First-principles data

We ran r²SCAN on YMo$_2$Mn (space group P-1) and found that its ρ is 7.18 g/cc, its E$_{compound}$ − E$_{competing}$ phases is 129 meV atom⁻¹, its cohesive energy is 4.56 eV/atom and its density of states at the Fermi level is 0.81 per eV per atom.
When BaTa2Se2S2 (space group Pmm2) is calculated with HSE06 with spin-orbit coupling, the minimum direct gap minus fundamental gap from HSE06 with spin-orbit coupling is 0.20 eV and the HSE06 energy gap without minus with spin-orbit interaction is 0.08 eV.
When Co$_2$NbTe$_6$ (space group C2/m) is calculated with r2SCAN+rVV10, the ρ is 7.51 g/cc, the E$_{compound}$ − E$_{competing}$ phases is 21 meV atom⁻¹, the cohesive energy is 3.82 eV/atom and the density of states at the Fermi level is 0.42 per eV per atom.
When BaOs$_2$O$_6$ (space group P-31m) is calculated with HSE, the formation energy per atom is -1.51 eV/atom.
We ran r²SCAN on Ca$_3$Sn$_3$O$_4$ (space group R-3m) and found that its ρ is 4.99 g/cc, its cohesive energy is 4.83 eV/atom and its density of states at the Fermi level is 0.209 per eV per atom.
When Fr5InTe4 (space group P-42m) is calculated with r2SCAN+rVV10, the ρ is 5.04 g/cc and the E$_{compound}$ − E$_{competing}$ phases is 71 meV atom⁻¹.
When RbKBa$_3$Fe$_4$WO$_{13}$ (space group P6$_3$mc) is calculated with r²SCAN, the maximum local moment m$_{max}$ is 3.75 Bohr magnetons, the magnetization is 0.00 T and the energy change from FM to the most stable non-FM ordering is -441 meV per magnetic atom.
When Cu$_2$ZnSiSeS$_3$ (space group Cm) is calculated with r²SCAN, the formation energy per atom is -0.62 eV/atom.
We ran r²SCAN on Mn$_3$IrCu$_2$ (space group C2/m) and found that its maximum local moment m$_{max}$ is 3.70 Bohr magnetons, its magnetization is 0.00 T, its absolute value of the spin polarization at E$_F$ is 0.00 % and its energy change from FM to the most stable non-FM ordering is -270 meV per magnetic atom.
When MnAuNbS$_4$ (space group Cm) is calculated with r2SCAN+rVV10, the maximum local moment m$_{max}$ is 3.87 Bohr magnetons, the magnetization is 0.00 T, the absolute value of the spin polarization at E$_F$ is 0.00 % and the energy change from FM to the most stable non-FM ordering is -68 meV per magnetic atom.
When ZnAl$_2$Se$_4$(101) (space group I-4) is calculated with r²SCAN, the surface formation energy is 0.63 J m⁻².
When Li$_2$Cu$_2$O$_3$ (space group P-1) is calculated with r²SCAN, the maximum local moment m$_{max}$ is 0.64 Bohr magnetons, the magnetization is 0.00 T and the energy change from FM to the most stable non-FM ordering is -46 meV per magnetic atom.
We ran r²SCAN on MnIr$_3$Ga$_2$(10-13) (space group P-3m1) and found that its surface formation energy is 2.03 J m⁻².
When ZnFeAl$_2$Te$_6$ (space group P2) is calculated with r2SCAN+rVV10, the volume is 29.0 Å³ per atom.
When CH (space group P-3m1) is calculated with r²SCAN, the total magnetic moment per atom is 0.00 μB per atom.
We ran r²SCAN on In$_4$B (space group P2/m) and found that its volume is 23.0 Å³ per atom.
When IrTeF$_7$ (space group P2$_1$) is calculated with r2SCAN+rVV10, the ρ is 6.05 g/cc, the E$_{compound}$ − E$_{competing}$ phases is 32 meV atom⁻¹ and the cohesive energy is 3.74 eV/atom.
When Cu$_3$IrO$_5$ (space group P-1) is calculated with r²SCAN (remark: the magnetic order is undecided), the maximum local moment m$_{max}$ is 0.61 Bohr magnetons, the magnetization is 0.00 T and the absolute value of the spin polarization at E$_F$ is 0.00 %.
We ran r²SCAN on CaCu$_4$O$_3$ (space group Pmma) (remark: the magnetic order is undecided) and found that its total magnetic moment per atom is 0.00 μB per atom.
We ran r²SCAN on La$_2$PdAs$_2$(10-13) (space group P6$_3$/mmc) and found that its electron work function is 3.52 eV.
We ran r2SCAN+U on Cu$_3$Nb$_2$O$_8$ (space group P-1) and found that its resultant moment per magnetic site with spin orientations relaxed is 0.00 Bohr magnetons.
We ran r²SCAN on Y$_2$ZnRuO$_6$ (space group P2$_1$/c) and found that its volume is 12.6 Å³ per atom.
When Mo$_3$GaC$_2$ (space group Pmc2$_1$) is calculated with r²SCAN, the total magnetic moment per atom is 0.00 μB per atom.
When LaNbO3 (space group Pnma) is calculated with r²SCAN, the modulus of rigidity is 59 GPa and the Young's modulus E is 160 GPa.
When ScBO$_3$ (space group P-1) is calculated with r²SCAN, the total magnetic moment per atom is 0.00 μB per atom.
When Co$_2$Rh$_3$(01-13) (space group P-3m1) is calculated with r²SCAN, the electron work function is 4.81 eV.
We ran r²SCAN on Sr$_3$MnGe$_4$As$_2$ (space group P-3m1) and found that its modulus of rigidity is 21 GPa and its Young's modulus E is 55 GPa.
When AlTi2N3 (space group R3m) is calculated with r²SCAN, the ρ is 4.64 g/cc, the E$_{compound}$ − E$_{competing}$ phases is 69 meV atom⁻¹, the cohesive energy is 6.32 eV/atom and the density of states at the Fermi level is 0.26 per eV per atom.
We ran r²SCAN on HfSi$_2$N$_4$ (space group Pnma) and found that its formation energy per atom is -1.35 eV/atom.
When CuMgO2 (space group I41/amd) is calculated with r2SCAN+U, the modulus of rigidity is 91 GPa and the Young's modulus E is 228 GPa.
When Al2O3 (space group I4/m) is calculated with r²SCAN, the ion-clamped dielectric constant (r²SCAN) is 2.41. In experiments on Al2O3 (phase not stated), the electronic permittivity is 3.1.
When VO$_2$ (space group Pca2$_1$) is calculated with HSE, the volume is 9.7 Å³ per atom. When VO2 (P21/c) is measured, the volume is 9.84 Å³/atom (diffraction).